First-principles data

DFT-PBE predicts that Mo10Ge3Si3 in Fmm2 (-1.6% uniaxial strain along [100]) has a longest distance from Ge to its first shell of neighbours of 2.814 Å and a mean transverse strain of 0.391 %.
optB88-vdW predicts that SrCaTi2O6 in I-42m (-3% biaxial strain in the (001) plane) has a volume of 11 Å³/atom.
MACE-MPA-0 (machine-learned potential) predicts that hexagonal scandium vanadium telluride (Sc6VTe2) in P-62m, no. 189 has a shear modulus (Hill average) of 27.84 GPa, a Young's modulus (Hill average) of 72.51 GPa, an elastic constant C11 of 89.01 GPa, an elastic constant C12 of 47.15 GPa, an elastic constant C13 of 47.96 GPa and an elastic constant C33 of 86.32 GPa.
PBE+D3(BJ) gives monoclinic hafnium rhenium selenide (HfReSe4) in P2/m, no. 10 (P = 4 GPa) a lattice constant a of 5.890 Å, a lattice constant b of 3.401 Å, a lattice constant c of 5.839 Å, a density of 9.663 g/cm³, a mean distance to the nearest neighbour of 2.552 Å and a mean distance from the Re site to its 6 nearest neighbours of 2.540 Å.
SevenNet-l3i5 (machine-learned potential) predicts that trigonal copper iron selenide (CuFe5Se6) in P-3m1, no. 164 (-2% strain applied along the [11-20] axis) has a volume of 16 Å³/atom.
DFT-PBEsol gives tetragonal chromium molybdenum oxide (Cr3MoO12) in I4mm, no. 107 a volume of 14 Å³/atom.
PBE+D3(BJ) gives TiMoS4 in Pm (on the lattice of WMoS4) a mean distance to the nearest neighbour of 2.390 Å and a mean distance from the Ti site to its 6 nearest neighbours of 2.405 Å.
optB88-vdW predicts that rhombohedral gallium iron oxide (GaFeO3) in R32, no. 155 ((11-20)-plane biaxial strain: -2.4%) (remark: not the ground state) has a magnetic moment of 1.0 μB/atom. When unstrained GaFeO3 (orthorhombic Pc2_1n, Pna21) is measured, the saturation moment per atom is 0.09 μB (ceramic, 5 K, vibrating sample magnetometry).
DFT-PBEsol gives rhombohedral Ge7S3Se4 in R3m, no. 160 (R3m ordered phase, 43% dissimilar pairs) a computed smallest direct gap of 0.300 eV.
DFT-PBEsol gives Cd4ZnSeS4 in Cm (-1.2% uniaxial strain along [010]) a longest distance from Se to its first shell of neighbours of 2.613 Å and a mean transverse strain of 0.409 %.
DFT-r2SCAN gives trigonal ordered Mg0.5Cd0.5Se in P3m1, no. 156 a lowest optical phonon at the zone centre (negative if imaginary) of 46.13 cm⁻¹, a mean electronic relative permittivity of 5.162 and a long-wavelength refractive index (mean over directions) of 2.272.
HSEsol gives cubic O3PbTi a computed band gap of 2.7 eV.
PBE0@PBE predicts that orthorhombic tungsten tin oxide (WSnO4) in Pnna, no. 52 has a computed band gap of 2.5 eV. In the lab, WSnO4 (Pnna) shows a band gap of 1.7 eV (α, approximate).
DFT-PBEsol predicts that LaPt5 in P6/mmm has a density of 16.84 g/cm³, a mean distance to the nearest neighbour of 2.756 Å, a lattice constant a of 5.382 Å, a lattice constant c of 4.380 Å and a mean distance from the Pt site to its first shell of neighbours of 2.687 Å. Measurements on it find a = 5.393, c = 4.388 Å.
r2SCAN+rVV10 predicts that monoclinic GeSSe in C2/m, no. 12 has a computed band gap of 0.2 eV.
DFT-PBEsol predicts that tetragonal As2Ba2O2Zn3 in I4/mmm, no. 139 has a volume of 19 Å³/atom.